Simulation summary

Q: What does r2SCAN give for TiReS4 in P-6m2, No. 187 (remark: doubtful: it includes the strain energy of another functional's geometry)?
A: The formation energy per atom is -0.85 eV per atom.

Task: estimate the PBEsol result for L12 Pt3Ga.
Answer: formation energy per atom -0.45 eV per atom
When it is measured, the formation enthalpy is -165 kJ/mol (powder, direct synthesis calorimetry at 1373 K).

Q: What does MACE-MPA-0 (machine-learned potential) give for TiVMn in Imma, No. 74?
A: The formation energy per atom is -0.26 eV per atom.

Q: What does r2SCAN give for Ga3InSb4 in P3m1?
A: The formation energy per atom is -0.20 eV per atom.

Task: estimate the revPBE result for Au3Al2GaTe6 in Cm, No. 8.
Answer: formation energy per atom -0.16 eV per atom

Task: estimate the rev-vdW-DF2 result for Ge2In2STe4 in R3m, No. 160.
Answer: formation energy per atom -0.19 eV per atom

Q: What does optB88-vdW give for Au3Cd in Pm-3m, No. 221?
A: The formation energy per atom is -0.14 eV per atom.

Q: What does r2SCAN give for Mo2TiVO8 in Pmmm (remark: doubtful: the cell isn't fully relaxed)?
A: The formation energy per atom is -2.49 eV per atom.

Q: What does SCAN give for MgZnO2 in P3m1, No. 156 (remark: doubtful: it includes the strain energy of another functional's geometry)?
A: The formation energy per atom is -2.31 eV per atom.

Task: estimate the PBE result for willemite-II Si3N4 in I-43d, No. 220 (remark: doubtful: it includes the strain energy of another functional's geometry).
Answer: formation energy per atom -1.00 eV per atom
When Si3N4 (β, P63) is measured, the formation enthalpy is -827.8 kJ/mol, or -1.226 eV/atom.

Task: estimate the r²SCAN+rVV10 result for NbBr4 in C2/m, No. 12 (remark: doubtful: it includes the strain energy of another functional's geometry).
Answer: formation energy per atom -1.28 eV per atom

Q: What does MACE-MPA-0 (machine-learned potential) give for ZrRuCo5Ge6 in Cmm2, No. 35?
A: The formation energy per atom is -0.33 eV per atom.